MgYIr₄ (F-43m), neutral yttrium-on-iridium antisite (Y_Ir), 24-atom supercell, referenced to the pure elements by HSE06 (remark: doubtful: it includes the strain energy of another functional's geometry) -> energy of formation 0.79 eV
PdNb2Se6 (C2/m), As substituting for Se (site 2 of 3), 1 in 30 by HSE06+D3(BJ) -> energy of substitution 1.47 eV
NbTeBr3 (P2/c) by BEEF-vdW -> calculated widest DOS gap near the Fermi level EF 0.637 eV, calculated gap between the highest occupied and lowest unoccupied levels 0.637 eV
Mg₂AgAlSe₄ (100) surface (I-42m), film thickness 5.9 Å by HSE06 -> surface formation energy 0.67 J/m²
Ba₂CuTeO₆ (I4/mmm), neutral oxygen vacancy (V_O) (5-fold site), 30-atom supercell, referenced to the pure elements by MACE-MPA-0 (machine-learned potential) -> energy of formation 2.09 eV
Cu14ZnSn (Amm2), neutral Cu vacancy (site 1 of 7), 48-atom cell by PBEsol -> mean density of states in a window of roughly ±0.4 eV centred on EF 0.315 states/eV per atom
VPd₃ (Pm-3m) by PET-OMat-S (machine-learned potential) -> longitudinal wave velocity of the polycrystalline aggregate 5.213 km s⁻¹, polycrystalline shear wave velocity 2.804 km s⁻¹, elastic-constant Debye temperature TD 379.7 K; vs measured: VPd3 (I4/mmm): longitudinal speed of sound 5.14 km/s (by ultrasonic measurement, on a polycrystal), transverse speed of sound 2.664 km/s (polycrystal, ultrasonic)
TaMoS3Te (Pm) by r2SCAN -> mean density of states in a window of roughly ±0.4 eV centred on EF 0.322 states/eV per atom
ordered Mo₀.₅W₁.₅Sb₃ (Cm) by r2SCAN -> ΔEf 0.21 eV atom⁻¹
TiWAlC (P-6m2), neutral Al vacancy (next to 6 Al and 6 W), 32-atom cell by r2SCAN -> mean density of states in a window of roughly ±0.4 eV centred on EF 0.441 states/eV per atom
Bi₆WO₁₂ (R-3), phosphorus incorporated on the oxygen sublattice (P_O) (next to 1 W), substituted fraction x = 1/24 by PBEsol -> calculated gap between the highest occupied and lowest unoccupied levels 0.338 eV
ordered Ni₃In₀.₅Al₀.₅ (P4/mmm) by PBEsol+DMFT -> largest long-lived d-shell local moment in the paramagnetic state 0.193 Bohr magnetons, largest instantaneous d-electron local moment 1.014 Bohr magnetons, quasiparticle mass enhancement 1.728
D022 WNi₃ (100) surface, film thickness 8.9 Å by mBEEF -> calculated bandgap 0.00 eV
La₂CeSn₃Bi₆ (C2/m) by r2SCAN -> ΔEf -0.53 eV atom⁻¹
MgY₂Zn₂Cd₂ (C2/m) by PET-MAD-S 1.6 (machine-learned potential) -> K0 60 GPa
WCo₂Ni (I4/mmm) by HSE06 -> calculated bandgap 0.00 eV
Ra₂FeTaO₆ (Fm-3m), neutral oxygen vacancy (V_O), 40-atom supercell, referenced to the pure elements by r2SCAN (remark: not the ground state) -> energy of formation 4.25 eV
PtTe (R-3m), phosphorus incorporated on the platinum sublattice (P_Pt), substituted fraction x = 1/14 by optB88-vdW -> mean density of states in a window of roughly ±0.4 eV centred on EF 0.491 states/eV per atom
La₃YN₄ (Pm-3m) by r2SCAN -> atomic volume 17.7 A^3/atom
ordered PtS₀.₇₅Se₁.₂₅, indium incorporated on the platinum sublattice (In_Pt) (site 3 of 4) in a sheet, substituted fraction x = 1/12 by PBEsol -> calculated widest DOS gap near the Fermi level EF 1.281 eV, calculated gap between the highest occupied and lowest unoccupied levels 0.000 eV
TiMoSe₃Te (P3m1), sulfur incorporated on the selenium sublattice (S_Se) (site 2 of 3), substituted fraction x = 1/12 by rVV10 -> energy of substitution -0.45 eV
LaPdAuGe2, (100) film, about 9 Å thick (on the ordered crystal's own axes) by PBEsol -> length of lattice vector a 4.394 Å, unit-cell parameter b 10.16 Å, average nearest-neighbour interatomic distance 2.646 Å, vertical distance between the top and bottom atoms 6.840 Å
Ti₂ZnN MAX phase, antimony incorporated on the zinc sublattice (Sb_Zn), substituted fraction x = 1/8 by r2SCAN -> energy of substitution -1.16 eV
Ta₂Mn₃Ge (P6₃/mmc), neutral germanium vacancy (V_Ge), 36-atom supercell, referenced to the pure elements by PBEsol -> energy of formation 3.63 eV